First-principles data

compound & symmetry & system & experiment & method & remark & volume [Å³/atom] \\
\hline
Al1 Mo1 Ni1 Ta1 & #216 & +1.5% strain applied along the [001] axis & - & TPSS & - & 14.8 \\
Bi1 Sb1 Se1 Te2 & #5 & at 1 GPa & - & r2SCAN+D3(BJ) & - & 31.0 \\
As8 Ge1 Mg4 Sn3 & #1 & +1% strain applied along the [001] axis & - & DFT (r2SCAN) & - & 27.0 \\
Ag1 Cr1 Pd2 & #123 & at 4 GPa & - & DFT (r2SCAN) & - & 15.0 \\
Al1 Ge1 Li1 O6 Si1 & #3 & - & - & LAK & - & 13.9 \\
MnCo2Ga3 & P4/mmm & - & - & DFT (r2SCAN) & - & 12.3 \\
Fe2 Ni3 Pd5 & #12 & - & - & DFT (PBEsol) & - & 12.9 \\
C5 Hf2 Nb2 W1 & #160 & - & - & HSE12s & - & 11.3 \\
L10 PtMn & - & (100)-plane biaxial strain: +2% & unstrained PtMn (P4/mmm): volume = 13.79 Å³/atom (diffraction) & DFT (r2SCAN) & - & 15.2 \\
Mo3 Ta2 V2 & #12 & - & - & DFT (PBEsol) & - & 15.3 \\
Mg1 Pd2 Zr1 & #65 & - & - & DFT (r2SCAN) & - & 17.3 \\
Fe5Ir & Cmmm & - & - & MACE-MPA-0 (machine-learned potential) & - & 12.6 \\
Cu3 Ni1 Pd1 Sc1 & #160 & (0001)-plane biaxial strain: +1.5% & - & DFT (r2SCAN) & - & 13.5 \\
S2 Se1 Y4 & #166 & - & - & DFT (r2SCAN) & - & 24.2 \\
Bi1 In1 Se2 & #160 & R3m atomic arrangement with 55% mixed pairs & - & DFT (PBEsol) & - & 27.8 \\
Sn3S2Te & P-3m1 & - & - & optB88-vdW & - & 28.2 \\
Cs1 I6 Mn1 Sc1 & #149 & - & - & hybrid DFT (HSE06) & - & 47.9 \\
Fe2Rh3Pt2 & C2/m & - & - & PET-OMat-S (machine-learned potential) & not the ground state & 14.1 \\
C1 Ga2 Ge1 Mn4 & #164 & - & - & DFT (r2SCAN) & - & 13.2 \\
ScHfNO2 & I212121 & - & - & DFT (r2SCAN) & - & 12.2 \\
Al1 Co6 Sn5 & #65 & (010)-plane biaxial strain: +2.4% & - & DFT (PBEsol) & - & 14.6 \\
Cs2 H1 K1 O8 Te2 & #12 & - & - & hybrid DFT (HSE06) & - & 21.1 \\
O8 Sr1 Ti1 V2 & #164 & initial symmetry P-3 & - & DFT (PBEsol) & - & 14.5 \\
C6H11NO2 & #33 & at 6 GPa & - & r2SCAN+D3(BJ) & - & 6.5 \\
Cu2 Gd2 S5 & #84 & - & - & DFT (r2SCAN) & - & 20.5 \\
Fe1 P4 Ru1 & #10 & (001)-plane biaxial strain: +1% & - & rMS-RPBEl & - & 13.8 \\
Al1 In2 N2 Sb1 & #164 & - & - & PET-OMat-S (machine-learned potential) & - & 15.8 \\
Cd1 N2 V3 & #194 & - & - & DFT (PBEsol) & - & 11.1 \\
Cd3 Mg1 Sr2 & #8 & - & - & hybrid DFT (HSE06) & - & 30.4 \\
C7H7NO2S4 & #14 & at 2 GPa & C7H7NO2S4 (P21/c) at ambient pressure: volume = 11.97 Å³/atom (100 K, diffraction) & rVV10 & - & 10.9 \\
C2 Ge2 Sn1 & #44 & - & - & DFT (r2SCAN) & - & 16.2 \\
Ag9 Ni1 Ta2 & #123 & - & - & DFT (r2SCAN) & doubtful & 17.0 \\